Simulation summary

According to SevenNet-l3i5 (machine-learned potential), Ge3Si5 (space group Amm2) (-0.8% [010] uniaxial strain) (remark: without LO-TO splitting) has a top optical phonon of 437 cm⁻¹.
At the PBE+D3(BJ) level, tungsten disulfide (space group P63/mmc) shows a lowest optical phonon at the zone centre (negative if imaginary) of 29.22 cm⁻¹.
Experiment gives unstrained ZnSe (wurtzite, P63mc) a band gap of 2.8 eV. According to DFT-PBE, wurtzite zinc selenide (-2.4% equibiaxial strain in (10-10)) has a calculated smallest direct gap of 1.237 eV.
At the DFT-PBEsol level, Pb4NiCr3 (space group P-3m1) shows an energy of formation of 0.58 eV per atom.
In the lab, Si2N2O (Cmc21) at ambient pressure shows a volume of 11.81 Å³/atom (diffraction). At the PET-OMAD-S (machine-learned potential) level, sinoite (disilicon dinitride oxide) (at a pressure of 8 GPa) shows a volume of 11.1 Å³ per atom.
According to DFT-PBE, NaBiO2 (space group R-3m) (+4.5% biaxial strain in the (10-10) plane) has a lattice constant a of 3.519 Å, a lattice constant c of 17.98 Å, a density of 6.603 g/cm³, a mean distance to the nearest neighbour of 2.446 Å, a shortest distance from Bi to its first shell of neighbours of 2.427 Å and a longest distance from Bi to its first shell of neighbours of 2.477 Å.
At the PET-OMat-S (machine-learned potential) level, YSc3InN5 (space group Cmcm) shows an energy of formation of -1.42 eV per atom.
According to revPBE, δ-tungsten mononitride (space group P-6m2) has a density of states within about 0.2 eV of the Fermi level of 0.509 states/eV per atom and a mean Fermi velocity of 7.128 10⁵ m/s.
According to DFT-PBE, double perovskite TaScBa2O6 (space group Fm-3m) has a mean electron mass of 0.58 electron masses.
At the DFT-PBEsol level, Fe2SeTe (space group Pmmn) (-1.6% [001] uniaxial strain) shows a longest distance from Se to its first shell of neighbours of 2.504 Å and a mean transverse strain of 0.385 %.
Experiment gives NbBa2BiO6 (double perovskite, R-3) a band gap of 2.8 eV (film, 300 K, UV-vis-NIR absorption). According to HSE03, NbBa2BiO6 (space group P4/mmm) has a calculated band gap of 0.00 eV.
At the DFT-r2SCAN level, Pt2La3 (space group R-3) shows a volume of 27.9 Å³ per atom.